orthorhombic diantimony triselenide was studied in SevenNet-0+D3(BJ) (machine-learned potential), where its volume per atom equals 26.1 Å³ per atom. As measured, it has a volume of 27.09 Å³/atom (diffraction).
Within DFT-PBEsol, HfCoB (No. 189) is found to have a volume per atom of 11.5 Å³ per atom.
GaInAlN3 (No. 12) was studied in DFT-PBEsol, where its volume per atom equals 10.1 Å³ per atom.
Within DFT (LDA), HfSSe (No. 164) is found to have a volume per atom of 22.0 Å³ per atom.